SCAN gives Mo2Bi2O9 (space group P2_1/c, monoclinic) a lattice constant a of 11.847 Å, a lattice constant b of 10.820 Å, a lattice constant c of 16.776 Å and a cell angle β of 134.58 degrees.
Experimentally, GaP (F-43m) has a formation enthalpy of -100 kJ/mol (298 K, thermochemical tables). r²SCAN+rVV10 predicts that gallium monophosphide has an energy of formation of -0.52 eV per atom.
Experimentally, Mn3B4 (Immm) has an ordered moment of 2.92 μB (powder, for Mn, Mn at 2(c) site, neutron diffraction). PBE+D3 gives Mn3B4 (space group Immm, orthorhombic) a spin moment of Mn of 1.58 μB.
Experiment gives Eu2W3O12 (C2/c) a volume of 13.89 Å³/atom (diffraction). r²SCAN0 predicts that europium(III) tungstate (space group C2/c, monoclinic) has a volume of 13.8 Å³ per atom.
As measured, ZnTa2O6 (Pbcn) has a band gap of 4.36 eV. B3LYP predicts that trirutile zinc tantalate has a calculated least direct gap of 4.70 eV.
Experiment gives BiSbO4 (C2/c) a highest zone-centre phonon of 783 cm⁻¹ (powder, Raman). MS2 gives kyawthuite (bismuth antimonate) (space group C2/c, monoclinic) (remark: without LO-TO splitting) a top optical phonon of 750 cm⁻¹.
HSE06+D3 gives EuKPSe4 (space group P2_1/m, monoclinic) a spin moment of Eu of 6.91 μB.
Experiment gives Y3Sc2Al3O12 (Ia-3d) a band gap of 6.0 eV (garnet, 298 K). DFT-HSE06 gives Y3Sc2Al3O12 garnet (structure relaxed at the r²SCAN level) a calculated band gap of 6.10 eV.
DFT-r2SCAN gives post-perovskite calcium iridate an energy of formation of -1.91 eV per atom.
In experiments on AlH3 (R-3c), a = 4.449, c = 11.804 Å (powder). B3LYP gives aluminum trihydride (space group R-3c, rhombohedral) a lattice constant a of 4.644 Å and a lattice constant c of 11.751 Å.
Experiment gives SnO (P4/nmm) a band gap of 0.7 eV. DFT-PBE predicts that alpha-SnO (space group P4/nmm) has a calculated band gap of 0.51 eV.
As measured, LiGaO2 (Pna21) has an electronic permittivity of 3.027 (along a, ellipsometry). r²SCAN with independent particles and HSE06's gap gives beta-lithium metagallate (structure relaxed at the r²SCAN level) an electronic permittivity of 2.96.
RPBE predicts that Ba2GdInSe5 (space group Cmc21) has an energy of formation of -1.60 eV per atom.
As measured, SnS (Pnma) has a formation enthalpy of -100 kJ/mol (298 K). DFT-r2SCAN predicts that alpha-stannous sulfide (space group Pnma, orthorhombic) has an energy of formation of -0.49 eV per atom.
BEEF-vdW predicts that CrB-type scandium monosilicide (space group Cmcm, orthorhombic) has an energy of formation of -0.81 eV per atom.
r²SCANh predicts that hexagonal Laves phase Ru2Gd has a spin moment of Gd of 7.28 μB and a spin moment of Ru of 0.89 μB.